DFT results

With r2SCAN, we obtain for tetragonal Al2 Rh1 Ti1 (P4/mmm) a formation enthalpy of -0.78 eV atom⁻¹.
With PBEsol, we obtain for rhombohedral Ba1 Cl6 In2 Pb1 (R3) an orientationally averaged effective hole mass (harmonic average) of 2.890 m_0, an arithmetic mean of the Voigt and Reuss shear moduli of 3.41 GPa, a Young's modulus (Voigt–Reuss–Hill average) of 9.49 GPa, a stiffness matrix element C11 of 28.10 GPa and a stiffness matrix element C12 of 21.70 GPa.
Calculations on HfPbGe2O8 (Cmm2) with PBEsol yield a formation enthalpy of -1.89 eV atom⁻¹.
Calculations on trigonal Hf1 S1 Se3 Ti1 (P3m1) (under 1.5 GPa) with LDA yield a calculated Eg of 0.00 eV.
With r2SCAN, we obtain for hexagonal Au2 Mg1 Si2 Ti1 (P-6m2) (keeping the MgScAu2Si2 lattice) a DOS within ~0.2 eV of EF of 0.291 states/eV per atom, a spin polarisation near the Fermi level of 42.70 % and a maximum site-projected spin moment of 0.403 μB.
With r2SCAN, we obtain for triclinic Ba1 Cu2 Se1 Te3 Ti1 (P1) a calculated direct band gap of 0.915 eV.
Calculations on tetragonal Ir1 Mo1 (P4/mmm) with r2SCAN yield a formation enthalpy of -0.31 eV atom⁻¹.
Calculations on monoclinic Be1 Mg3 S1 Se1 Te2 (Cm) with r2SCAN yield a mean nearest-neighbour (NN) distance of tellurium for a coordination number of 4 of 2.695 angstrom and a mean nearest-neighbour (NN) distance of sulfur for a coordination number of 4 of 2.457 angstrom.
With HSE06, we obtain for monoclinic Ca1 Cd2 Cs2 Se4 (C2/m) a calculated Eg of 2.51 eV.
With LDA, we obtain for LiO (P42/mnm) (at 6 GPa) a volume of 8.2 Å³ per atom. In experiments on LiO (P63/mmc) at ambient pressure, the volume is 8.47 Å³/atom (diffraction).
Calculations on rhombohedral In2 S1 Sn1 (R-3m) with r²SCAN+SOC yield a volume of 25.3 Å³ per atom.
With PBEsol, we obtain for orthorhombic Ag4 Br5 Fr1 (Immm) a volume of 27.9 Å³ per atom.
Calculations on tetragonal Al2 N5 Sc2 Y1 (I4/mmm) with optB86b-vdW (remark: doubtful: the gap is so narrow that the bands may be crossed or inverted) yield a calculated direct band gap of 0.066 eV.
Calculations on hexagonal Ni2 Te1 Y2 (P-6m2) with r2SCAN yield a formation enthalpy of -0.87 eV atom⁻¹.
Calculations on rhombohedral Be2 S3 Te2 Zn3 (R3m) with r2SCAN (remark: without LO-TO splitting) yield a highest phonon wavenumber at q = 0 (without LO–TO splitting) of 595 cm-1.
Calculations on TiHfS4 (P-6m2) with rVV10 (remark: without LO-TO splitting) yield a highest phonon wavenumber at q = 0 (without LO–TO splitting) of 370 cm-1.